Calculated properties

Li2ZrBr6 (space group Fddd) by r2SCAN → V/N 28 A^3/atom
tetragonal In₂CrTe₄ (space group I4/m) by r2SCAN → V/N 35 A^3/atom
SrAu2O4 (space group I41/a) by r2SCAN → V/N 14 A^3/atom [observed: volume = 13.88 Å³/atom (diffraction)]
monoclinic Pb₂VTcO₆ (space group Cc) by r2SCAN+U → V/N 14 A^3/atom
triclinic Tl₃MnFeSe₄ (space group P1) by r2SCAN → V/N 30 A^3/atom
beta-niobium subcarbide by PBE → V/N 14 A^3/atom
triclinic NaSbSe₂ (space group P1̄) by r2SCAN → V/N 26 A^3/atom
cubic TaOsSb (space group F4̄3m) by PBE → V/N 20 A^3/atom
tetragonal NaYCr₂N₄ (space group I4̄) by r2SCAN+rVV10 → V/N 13 A^3/atom
monoclinic Na₃Co₂S₄ (space group Cm) by r2SCAN → V/N 22 A^3/atom
orthorhombic RuVO₄ (space group Cmmm) by r2SCAN → V/N 10 A^3/atom
MgRh3B (space group Pm-3m) by r2SCAN → V/N 14 A^3/atom